Simulation summary

## TlNiInF$_6$ in P312, #149
optB88-vdW results
calculated band gap: 1.55 eV

## C4H6N6Se3 in C2/c
HSE06+D3(BJ) results
calculated band gap: 2.04 eV

## Fe$_4$PtPd in F$\bar{4}$3m, #216
PBEsol results
calculated band gap: 0.00 eV

## ZrSiO$_4$ (zirconium(IV) silicate) in R$\bar{3}$m, #166
LAK results
calculated band gap: 2.01 eV
experimental value: ZrSiO4 (I41/amd): band gap 7.1 eV (estimate from synchrotron-excited luminescence spectra)

## XeF$_2$ (xenon(II) fluoride) in I4/mmm, #139, uniaxially strained by +1.5% along [001], zero transverse strain
r2SCAN+rVV10 results
calculated band gap: 3.53 eV

## SnTiVN$_4$ in Cmc2$_1$, #36
HISS results
calculated band gap: 0.00 eV

## TaO (tantalum(II) oxide) in P4/nmm, #129
HSE06 results
calculated band gap: 0.00 eV

## SrPdAs in P-6m2, on the lattice of BaPdAs
HSE06 results
calculated band gap: 0.00 eV

## Cu$_2$SiTe$_4$ in I$\bar{4}$2m, #121
SOGGA results
calculated band gap: 0.00 eV

## RbAu2As in Cmcm
PBEsol results
calculated band gap: 0.77 eV

## TaCoTe$_2$ in P2$_1$/c, #14, at 3 GPa
rev-vdW-DF2 results
calculated band gap: 0.00 eV

## Pt$_4$In in Imma, #74
PBEsol+SOC results
calculated band gap: 0.00 eV

## titanium aluminium carbide 312 MAX phase, under +3% shear between [1$\bar{1}$00] and [0001]
HSE03 results
calculated band gap: 0.00 eV
experimental value: unstrained Ti3AlC2 (MAX phase, P63/mmc): band gap 0 eV (a metal, no gap)

## MgHg$_2$Zn$_3$Te$_6$ in Pmm2, #25, at 2 GPa
HSE06 results
calculated band gap: 1.47 eV

## Ba$_2$CoAuN in P4/mmm, #123
LAK results
calculated band gap: 0.00 eV

## H4Hg2N2BrCl in Pmm2, +2.4% biaxial strain in the (001) plane
PBEsol results
calculated band gap: 2.23 eV